DFT results

| compound | space group | measured | theory | remark | heat of formation [eV atom⁻¹] |
|---|---|---|---|---|---|
| V2C (divanadium carbide) | No. 164 | V2C (phase not stated): formation enthalpy = -147.4 kJ/mol | GGA-PBEsol | - | -0.5 |
| GeO8SiSn2 | No. 1 | - | DFT-LDA | - | -2.0 |
| Al3AsIn3P3Sb2 | No. 25 | - | PET-OMat-S (machine-learned potential) | - | -0.3 |
| AlAsBiGa | No. 24 | - | PET-OMat-S (machine-learned potential) | - | -0.1 |
| Al2As5GaIn2 | No. 160 | - | AM05 | doubtful: it includes the strain energy of another functional's geometry | -0.3 |
| WSiC2 | P3m1 | - | r²SCAN | - | 0.2 |
| HgSe2Zn | No. 186 | - | PET-OMAD-S (machine-learned potential) | - | -0.4 |
| Hg5Se2Te3 | No. 5 | - | GGA-PBE | doubtful | -0.2 |
| NiPt3Si4 | No. 11 | - | r2SCAN+rVV10 | doubtful: it includes the strain energy of another functional's geometry | -0.6 |
| HfSe8Ta2Zr | No. 10 | - | r2SCAN+D3(BJ) | - | -1.2 |
| GaAlGeO5 | Pc | - | GGA-PBEsol | doubtful: it includes the strain energy of another functional's geometry | -2.1 |
| CsCl-type FeTi | - | formation enthalpy = -45 kJ/mol (at 298 K, by solution calorimetry) | r²SCAN | - | -0.2 |